Simulation summary

In experiments on Co (Fm-3m), the bulk modulus is 182 GPa (300 K). We ran SevenNet-0 (machine-learned potential) on cobalt (space group Fm3̄m, no. 225) and found that its bulk modulus K is 123 GPa.